Calculations on Ag2 Cd1 Se3 Sn1 Te1 (Cm, #8) (temperature: 300) with scattering in proportion to the density of states in r²SCAN with spin-orbit coupling yield an undoped Seebeck coefficient at 300 K (scattering rate proportional to the DOS) of -120 μV/K.
Calculations on Rb2In3 (I4/mmm) with r2SCAN yield a bulk modulus of 19 GPa.
Calculations on the (210) facet of L21 Co$_2$FeAl with RPBE yield a surface formation energy of 2.37 J/m2.
With DD-RSH-CAM with spin-orbit coupling, we obtain for Ag1 Te1 Tl1 (Pnma, #62) a calculated bandgap energy of 0.84 eV.
Calculations on the (001) facet of Si1 Te3 Y1 (P2$_1$/m, #11) with r²SCAN+rVV10 yield a WF of 5.17 eV.
With r²SCAN+rVV10, we obtain for As2 Ba2 Ge1 (P2$_1$/c, #14) a shear modulus μ of 24 GPa and a tensile modulus of 61 GPa.
Calculations on Ho1 Pt7 (Fm$\bar{3}$m, #225) with r2SCAN (remark: 4f moments left out) yield a magnetization M of 0.00 μ_B/atom.
With r2SCAN, we obtain for ordered In$_{0.75}$Al$_{0.25}$N (Pmn2$_1$, #31) a bulk modulus of 157 GPa.
Calculations on O31 Si8 Te1 Zn16 (P1, #1) with r²SCANh yield a calculated bandgap energy of 2.39 eV.
Calculations on Cu at an interstitial site in Mo$_2$GaC MAX phase (P6$_3$/mmc, #194) with r2SCAN yield a binding energy of an extra copper atom to the host lattice of -1.03 eV, a relaxation volume Ω$_{rel}$ of an interstitial copper atom of 9.3 Å3 and a change in total magnetic moment of the cell on adding one Cu atom of 0.00 Bohr magnetons.
With PBE0, we obtain for KOCN (potassium cyanate) (Ima2, #46) a calculated lowest direct bandgap of 7.08 eV, a theoretical density of 2.03 g/cc and an energy above the convex hull of competing phases of 79 meV/atom.
Calculations on the (101) facet of marcasite-type chromium diantimonide with r2SCAN yield an E$_{ads}$(H) from r2SCAN of 0.23 eV.
As measured, Co2FeGa (Fm-3m) has a formation enthalpy of -103.2 kJ/mol (powder, 298 K, high-temperature direct synthesis calorimetry). Calculations on Co2FeGa (Fm-3m) with r2SCAN yield an E$_f$ of -0.25 eV atom⁻¹.
With RPBE, we obtain for the (001) surface of Fe2Zn5 (C2/m) a carbon adsorption energy calculated with the RPBE functional of 3.02 eV.
With r2SCAN, we obtain for Ir1 Tc1 (P$\bar{6}$m2, #187) an E$_f$ of -0.23 eV atom⁻¹.
Calculations on C on P's site in ZnAlPSe (R3m) with a hydrogen-like model (on r²SCAN's band mass) (remark: a hydrogen-like estimate) yield an energy of the defect's acceptor level (E$_{VBM}$ = 0) of 0.09 eV and a depth ΔE of the deepest defect level from the closer of E$_c$ and E$_v$ of 0.09 eV.
With r2SCAN, we obtain for C1 Zn1 Zr3 (Pm$\bar{3}$m, #221) a bulk modulus of 138 GPa.
Calculations on the (111) facet of Al1 Hf4 Re3 (Pmmm, #47) with r2SCAN yield a surface formation energy of 2.44 J/m2.
Calculations on Hf3 In1 Tc2 (P4/mmm, #123) with r2SCAN yield an E$_f$ of -0.51 eV atom⁻¹.
With PBE0, we obtain for Ba17 Ca9 Mn1 O27 (P3m1, #156) a theoretical density of 5.32 g/cc and an energy above the convex hull of competing phases of 102 meV/atom.
Calculations on a neutral O vacancy in Ir1 O6 Sr1 Te1 (P312, #149) with r2SCAN yield a vacancy-induced Δμ$_{tot}$ of 0.00 Bohr magnetons.
With r²SCAN+rVV10, we obtain for Co1 Cu3 La4 (Pmm2, #25) a shear modulus μ of 13 GPa and a tensile modulus of 36 GPa.
Calculations on NaCaAsO4 (Pnma) with r2SCAN yield a theoretical density of 3.37 g/cc, an energy above the convex hull of competing phases of -46 meV/atom and an atomisation energy per atom of 4.79 eV atom⁻¹.
Calculations on Mg2InPN4 (Pmn21) with r2SCAN yield an E$_f$ of -0.86 eV atom⁻¹.
Calculations on P1 Se1 (P2$_1$/c, #14) with r²SCAN+rVV10 yield a bulk modulus of 14 GPa.
With r²SCAN+U+rVV10, we obtain for As1 La1 Ni2 O6 (P1, #1) a theoretical density of 5.84 g/cc and an energy above the convex hull of competing phases of 194 meV/atom.
Calculations on Ge7 O32 Os1 Zr8 (I$\bar{4}$, #82) with r2SCAN yield a magnetization M of 0.00 μ_B/atom.
Calculations on Ge1 Pd1 Ti1 (Pnma, #62) with OFR2 yield an E$_f$ of -0.73 eV atom⁻¹.
Calculations on MgSb4O8 (P1) with DD-r²SCANH with spin-orbit coupling yield a DD-r2SCANH minimum direct gap minus fundamental gap of 0.17 eV.
Calculations on MgAuZn2 (I4/mmm) with PBEsol yield a cell volume per atom of 15.5 Å^3/atom.
With r²SCAN+U, we obtain for KGe2V3O9 (P63/mmc) a magnetization M of 0.00 μ_B/atom.
With the study of doping limits (r²SCAN+rVV10, against HSE06's band edges), we obtain for Cd1 Hg2 S1 Te2 (Cmc2$_1$, #36) an n-type doping limit below the conduction band minimum of -0.51 eV and a Fermi-level limit for hole doping, measured upward from the top of the valence band of -0.07 eV.